crystal  space group  method  remark  highest zone-center phonon frequency [cm-1]  lab value
behierite (TaBO4)  -  HSE06  without LO-TO splitting  1015  -
CuAl3As2Se2  #115  r²SCAN  without LO-TO splitting  404  -
CdIBr  P3m1  r2SCAN+D4  without LO-TO splitting  147  -
NaTlSe2  #166  r²SCAN  without LO-TO splitting  163  -
LiBF4  Cmcm  r2SCAN+rVV10  without LO-TO splitting  1174  -
KN3  #166  r²SCAN  without LO-TO splitting  2056  KN3 (I4/mcm): highest zone-centre phonon = 2002 cm⁻¹ (infrared)
Ra2LaI4Br3  #4  r2SCAN+rVV10  without LO-TO splitting  142  -
YCuTe2  #156  r²SCAN  without LO-TO splitting  184  -
SiP2O7  #176  r²SCAN  without LO-TO splitting  1290  SiP2O7 (cubic, Pa-3): highest zone-centre phonon = 1234 cm⁻¹ (polycrystal, Ag mode, Raman spectroscopy)
tetragonal CsN3  -  r²SCAN  without LO-TO splitting  2089  highest zone-centre phonon = 2022 cm⁻¹ (azide antisymmetric stretch (nu3), infrared active)
SnSO4  #62  HSE06  without LO-TO splitting  1271  -
BiZr3F15  #160  r²SCAN  without LO-TO splitting  644  -